| Compound | Space group | System | experimental value | Method | Remark | Result |
|---|---|---|---|---|---|---|
| C2HfZr(10-10) surface | R-3m | 5.7 Å thick | - | PET-OMat-S (machine-learned potential) | - | surface energy 3.40 J m-2 |
| NbSe2 | P63/mmc | freestanding sheet, 3-layer stack | - | PBE+D3(BJ) | - | cleaving energy 0.59 J m-2 |
| AsAuCu2SSe3 | Cm | - | - | PBE+D4 | - | formation enthalpy -0.03 eV atom⁻¹ |
| Ge2HfO8Sn | I-4 | - | - | DFT-PBEsol | - | lattice constant a 4.838 angstrom; c 10.61 angstrom |
| Y2BiO2 | I4/mmm | (100) surface, 3.9 Å film | - | DFT (LDA) | - | electron work function 4.92 eV |
| IrAl3 | R-3m | (11-20) surface, 8.6 Å film | - | DFT (LDA) | doubtful: it includes the strain energy of another functional's geometry | surface energy 1.72 J m-2 |
| Cu2InAlO4 | C2/m | - | - | DFT-PBEsol | doubtful | static dielectric constant κ 9.2 |
| PdTh(001) surface | Pnma | 8.7 Å thick | - | r²SCAN+SOC | doubtful: it includes the strain energy of another functional's geometry | surface energy 1.48 J m-2 |
| In3La(111) surface | Pm-3m | 11.1 Å thick | - | PBE+D3(BJ) | - | electron work function 3.53 eV |
| Ge4Mn6Sn2Y | P-6m2 | - | - | DFT-PBE | - | volume per atom 15.7 Å³ per atom |
| AlN3ScY(11-20) surface | P3m1 | 4.8 Å thick | - | PET-OMat-S (machine-learned potential) | - | surface energy 2.24 J m-2 |
| Al3InO6 | R3 | nitrogen at the oxygen position (4-fold site), 8.33% N substitution | - | DFT-PBEsol | - | lattice constant a 4.983 angstrom; c 13.38 angstrom; mean distance between the dopant and its 4 nearest neighbours 2.014 angstrom; ΔV/V (per-atom volumes) 1.164 % |
| NSr2 | R-3m | boron at the nitrogen position, 25% B substitution | - | r²SCAN+D4 | - | density of states N(E) averaged over approximately EF ± 0.4 eV 0.633 states/eV per atom |
| Ba2O9SrTi3 | P4mm | gallium at the titanium position (site 3 of 3), 1 in every 6 substituted | - | AM05 | doubtful | total spin magnetic moment of the cell 0.012 μ_B; highest spin moment of any atom 0.001 μ_B |
| W4Te3Se5 | - | sheet | - | DFT-PBEsol | doubtful | valence band maximum below the vacuum level 4.83 eV |
| P2Ta(100) surface | C2/m | 7.7 Å thick | - | DFT-PBEsol | - | surface energy 2.62 J m-2 |
| orthorhombic PtSi | - | - | - | DFT-PBEsol | - | density of states N(E) averaged over approximately EF ± 0.4 eV 0.243 states/eV per atom |
| Ge2PdPt | Pmn21 | - | - | PET-MAD-S 1.6 (machine-learned potential) | without LO-TO splitting | top zone-centre optical mode 236 1/cm |
| GeMoSi | Pmn21 | - | - | DFT (LDA) | - | volume per atom 14.4 Å³ per atom |
| LuO4Ta | Pc | - | LuO4Ta (P2/c): volume 11.92 Å³/atom (diffraction) | PET-MAD-S 1.6 (machine-learned potential) | - | volume per atom 12.1 Å³ per atom |
| GeSeSnTe | Pmc21 | freestanding sheet, 4-layer stack | - | rev-vdW-DF2 | - | mean nearest-neighbour distance 2.724 angstrom; thickness excluding van der Waals radii 20.03 angstrom; average spacing between neighboring layers 5.696 angstrom |
| In3GaTeSe3 | P3m1 | neutral In vacancy (site 1 of 3), 32-atom cell | - | PBE+D3(BJ) | doubtful | total spin magnetic moment of the cell 0.456 μ_B; highest spin moment of any atom 0.028 μ_B |
| MoRe3Te8 | Pm | - | - | r²SCAN+rVV10 | - | density of states N(E) averaged over approximately EF ± 0.4 eV 0.430 states/eV per atom |
| SSe3W2 | - | freestanding sheet | - | DFT-PBEsol | doubtful | valence band maximum below the vacuum level 5.12 eV |